Calculated properties

| formula | symmetry | system | theory | remark | result | experiment |
|---|---|---|---|---|---|---|
| ScCu2Si2 | I4/mmm | - | PBEsol | - | bulk modulus B 134 GPa | - |
| rorisite (CaFCl) | P4/nmm | - | LDA (VWN) | - | calculated band-gap energy 5.38 eV | - |
| GaAl2P2As | I-4m2, #119 | - | PBE | - | S-wave velocity of the polycrystalline material 3.693 km s⁻¹; Debye temperature ΘD from the average sound velocity 436.3 K | - |
| HfZrTiN3 | I4mm | - | PET-OMAD-S (machine-learned potential) | without LO-TO splitting | highest optical phonon frequency at Γ 630 cm⁻¹ | - |
| wurtzite beryllia | P6_3mc, #186 | -1% biaxial strain parallel to (0001) | MACE-MPA-0 (machine-learned potential) | - | E(ε) − E(0) 2.145 meV atom⁻¹; direction-averaged in-plane stress σip (positive for tension) -4.980 GPa | - |
| zinc-blende ZnS | - | uniaxial strain ∥ [111]: -1% | AM05 | - | volume 19.2 Å3/atom | unstrained ZnS (F-43m): volume = 20.51 Å³/atom (diffraction) |
| antifluorite potassium sulphide | - | uniaxial strain ∥ [111]: +1% | PET-OMat-S (machine-learned potential) | - | E(ε) − E(0) 0.230 meV atom⁻¹; σ_uniaxial (tensile > 0) 0.206 GPa | - |
| TiWAl6 | Cmmm | - | PW91 | - | ΔEf -0.30 eV per atom | - |
| rock-salt calcium selenide | Fm-3m, #225 | +2.4% biaxial strain in (001), no Poisson relaxation | HSE06 | - | calculated min. direct gap 4.082 eV | unstrained CaSe (Fm-3m): smallest direct gap = 4.9 eV (at an unstated temperature) |
| hexagonal close-packed yttrium | - | -1.5% biaxial strain parallel to (11-20) | MEAM (force field) | - | volume 32.6 Å3/atom | unstrained Y (P63/mmc): volume = 33.79 Å³/atom (diffraction) |
| ZnSiN2 (zinc silicon nitride) | P3m1, #156 | pressurized to 4.5 GPa | LDA | - | volume 10.0 Å3/atom | - |
| Mg2AgPdSb2 | P-4m2, #115 | - | PBEsol | - | ρ 6.531 g cm⁻³; average distance from each atom to its closest neighbor 2.729 Å; mean Pd–neighbor distance (8 nearest neighbors) 2.719 Å; mean Ag–neighbor distance (8 nearest neighbors) 2.792 Å | - |
| CaF2 (calcium fluoride) | Fm-3m, #225 | - | HSE06 | - | calculated min. direct gap 9.762 eV | smallest direct gap = 11.7 eV (fluorite, single crystal, Γ15-Γ1 interband transition, above exciton peak, reflection spectra) |
| nickeline (nickel arsenide) | P6_3/mmc, #194 | - | PBEsol | - | volume 13.9 Å3/atom | volume = 14.07 Å³/atom (diffraction) |
| BaClI | P4/nmm | - | PBE | - | calculated min. direct gap 3.750 eV | - |
| AlB2-type titanium diboride | P6/mmm, #191 | uniaxial strain ∥ [1-100]: +1.2% | PBEsol | without LO-TO splitting | highest optical phonon frequency at Γ 889 cm⁻¹ | - |